DFT results

Compound & Symmetry & Case & expt. & Functional & Result \\
\hline
ZrNb$_{3}$Al$_{2}$C$_{2}$ & No. 156 & B$_{C}$ center (next to 3 Nb and 3 Zr), 1 in 8 & - & r2SCAN & lattice constant a 3.159 Å; cell parameter along the c axis 14.14 Å; avg. dopant–NN distance (6 neighbors) 2.261 Å; lattice volume change on a per-atom basis 0.739 % \\
MgHg$_{2}$SSe$_{2}$ & No. 1 & - & - & HSE06 & lattice constant a 4.269 Å; length of lattice vector b 5.990 Å; cell parameter along the c axis 7.346 Å; theoretical density 6.276 g/cm3; mean nearest-neighbor separation 2.534 Å; average nearest-neighbor distance around Se (CN = 4) 2.634 Å \\
BaCu$_{2}$O$_{2}$ & No. 141 & Rh$_{Cu}$ center, 1 in 12 & - & r2SCAN & lattice constant a 5.745 Å; cell parameter along the c axis 10.05 Å; avg. dopant–NN distance (2 neighbors) 1.967 Å; lattice volume change on a per-atom basis 0.743 % \\
In$_{5}$P$_{2}$AsSb$_{2}$ & No. 22 & Zn$_{In}$ center (next to 4 Sb), 1 in 15 & - & r2SCAN & lattice constant a 6.129 Å; length of lattice vector b 6.131 Å; cell parameter along the c axis 31.24 Å; avg. dopant–NN distance (4 neighbors) 2.611 Å; lattice volume change on a per-atom basis -1.716 % \\
TiMo$_{2}$TaS$_{8}$ & No. 187 & - & - & r2SCAN+rVV10 & lattice constant a 3.249 Å; cell parameter along the c axis 24.61 Å \\
In$_{5}$Ga$_{3}$Sb$_{8}$ & No. 1 & - & - & r2SCAN & lattice constant a 4.528 Å; length of lattice vector b 7.850 Å; cell parameter along the c axis 15.66 Å \\
strontium dialuminate (SrAl$_{4}$O$_{7}$) & No. 15 & Pb$_{Al}$ center (site 1 of 2), 1 in 16 & - & HSE06 & lattice constant a 13.24 Å; length of lattice vector b 9.131 Å; cell parameter along the c axis 5.571 Å; avg. dopant–NN distance (4 neighbors) 2.182 Å; lattice volume change on a per-atom basis 2.817 % \\
MoRu$_{5}$Al$_{4}$ & No. 123 & Cd$_{Al}$ center (8-fold site), 1 in 16 & - & r2SCAN & lattice constant a 3.002 Å; cell parameter along the c axis 15.23 Å; avg. dopant–NN distance (8 neighbors) 2.671 Å; lattice volume change on a per-atom basis 1.221 % \\
Ta4FeCo & I422 & - & - & r2SCAN & lattice constant a 6.043 Å; cell parameter along the c axis 5.052 Å; theoretical density 15.09 g/cm3; mean nearest-neighbor separation 2.569 Å; shortest interatomic contact 2.526 Å \\
Rb$_{2}$NaHgF$_{6}$ & No. 87 & - & - & r2SCAN & lattice constant a 6.126 Å; cell parameter along the c axis 9.003 Å; theoretical density 4.998 g/cm3; mean nearest-neighbor separation 2.326 Å; shortest interatomic contact 2.121 Å \\
AuCuInSn3 & P3m1 & Bi substituting for Sn (site 4 of 6), 1 in 18 & - & r2SCAN & lattice constant a 4.414 Å; cell parameter along the c axis 16.76 Å; avg. dopant–NN distance (3 neighbors) 2.812 Å; lattice volume change on a per-atom basis 0.755 % \\
KCNSe & No. 57 & - & KCNSe (P21/c): density 2.347 g/cm³ & r2SCAN & lattice constant a 6.895 Å; length of lattice vector b 6.822 Å; cell parameter along the c axis 7.689 Å; theoretical density 2.646 g/cm3; mean nearest-neighbor separation 1.778 Å; shortest interatomic contact 1.183 Å \\
copper (Cu) & - & - & a = 3.62 Å (fcc) & r2SCAN & lattice constant a 3.576 Å \\
Fe$_{3}$Ni$_{4}$Al & No. 12 & Ga$_{Al}$ center, 1 in 4 & - & r2SCAN & lattice constant a 5.136 Å; length of lattice vector b 5.138 Å; cell parameter along the c axis 7.371 Å; avg. dopant–NN distance (12 neighbors) 2.519 Å; lattice volume change on a per-atom basis 0.063 % \\
CdHg2Te3 & Pm & Ga substituting for Hg (site 3 of 4), 1 in 8 & - & r2SCAN & lattice constant a 8.013 Å; length of lattice vector b 4.665 Å; cell parameter along the c axis 11.34 Å; avg. dopant–NN distance (4 neighbors) 2.716 Å; lattice volume change on a per-atom basis -0.320 % \\
NbSeO$_{5}$ & No. 1 & Sc$_{Nb}$ center (6-fold site), 1 in 4 & - & r2SCAN & lattice constant a 5.269 Å; length of lattice vector b 5.570 Å; cell parameter along the c axis 7.561 Å; avg. dopant–NN distance (6 neighbors) 2.111 Å; lattice volume change on a per-atom basis 0.388 % \\
Ti$_{2}$NbIn & No. 225 & - & - & r2SCAN & lattice constant a 6.595 Å; theoretical density 7.028 g/cm3; mean nearest-neighbor separation 2.856 Å; shortest interatomic contact 2.856 Å \\
Ba3CaMg4 & P4/mmm & In substituting for Mg (9-fold site), 1 in 16 & - & r2SCAN & lattice constant a 4.244 Å; cell parameter along the c axis 17.23 Å; avg. dopant–NN distance (9 neighbors) 3.538 Å; lattice volume change on a per-atom basis -0.776 % \\
HfZr$_{7}$N$_{8}$ & No. 12 & C$_{N}$ center (site 4 of 4), 1 in 24 & - & r2SCAN & lattice constant a 5.612 Å; length of lattice vector b 3.240 Å; cell parameter along the c axis 21.27 Å; avg. dopant–NN distance (6 neighbors) 2.268 Å; lattice volume change on a per-atom basis 0.338 % \\
Y$_{5}$Ir$_{3}$ & No. 193 & Ta$_{Y}$ center (14-fold site), 1 in 20 & - & r2SCAN & lattice constant a 8.272 Å; cell parameter along the c axis 6.233 Å; avg. dopant–NN distance (14 neighbors) 3.098 Å; lattice volume change on a per-atom basis -1.240 % \\
LiAuP$_{2}$ & No. 12 & Sb$_{P}$ center, 3.12% Sb & - & HSE06 & lattice constant a 9.271 Å; length of lattice vector b 3.279 Å; cell parameter along the c axis 5.739 Å; avg. dopant–NN distance (6 neighbors) 2.705 Å; lattice volume change on a per-atom basis 0.989 % \\
WPt8 & I4/mmm & - & - & r2SCAN & lattice constant a 8.385 Å; cell parameter along the c axis 3.909 Å \\
IrCs₂Cl₄Br₂ & I4/mmm & Al substituting for Ir (Al_Ir), sublattice concentration 1/4 & - & r2SCAN & lattice constant a 7.579 Å; cell parameter along the c axis 9.904 Å; avg. dopant–NN distance (6 neighbors) 2.410 Å; lattice volume change on a per-atom basis 0.205 % \\
LaPt4Ag & F-43m & Cd substituting for Ag, 1 in 4 & - & r2SCAN & lattice constant a 7.647 Å; avg. dopant–NN distance (16 neighbors) 3.209 Å; lattice volume change on a per-atom basis 0.385 % \\
Ba$_{2}$TiSe$_{4}$ & - & (100) surface slab, about 7 Å thick (on the ordered crystal's own axes) & - & PBEsol & lattice constant a 4.909 Å; length of lattice vector b 16.19 Å; mean nearest-neighbor separation 2.709 Å; geometric thickness (center to center of the outermost atoms) 5.527 Å \\
Mn$_{5}$Al$_{8}$ & No. 160 & Zn$_{Al}$ center (next to 8 Al and 3 Mn), 1 in 16 & - & PBEsol & lattice constant a 12.43 Å; cell parameter along the c axis 7.677 Å; avg. dopant–NN distance (11 neighbors) 2.704 Å; lattice volume change on a per-atom basis 0.073 % \\
Ba3Sc2Bi4 & C2/m & - & - & r2SCAN & lattice constant a 15.81 Å; length of lattice vector b 4.958 Å; cell parameter along the c axis 10.81 Å \\
Ti$_{3}$NiS$_{6}$ & No. 163 & Co$_{Ni}$ center, 1 in 4 & - & r2SCAN & lattice constant a 5.872 Å; cell parameter along the c axis 11.26 Å; avg. dopant–NN distance (6 neighbors) 2.329 Å; lattice volume change on a per-atom basis -0.651 % \\
BeCd$_{4}$Te$_{5}$ & No. 8 & - & - & r2SCAN & lattice constant a 7.811 Å; length of lattice vector b 22.59 Å; cell parameter along the c axis 4.478 Å \\
In7AlAs8 & R3m & - & - & r2SCAN & lattice constant a 4.281 Å; cell parameter along the c axis 83.95 Å \\
Rb$_{2}$LiLuCl$_{6}$ & No. 225 & - & a = 10.269 Å (elpasolite (cubic K2NaAlF6 type), powder X-ray diffraction) & r2SCAN & lattice constant a 10.25 Å \\
CaRhSb2 & R3m & Bi substituting for Sb (site 2 of 2), 1 in 16 & - & PBEsol & lattice constant a 4.262 Å; cell parameter along the c axis 18.37 Å; avg. dopant–NN distance (3 neighbors) 2.812 Å; lattice volume change on a per-atom basis 0.388 % \\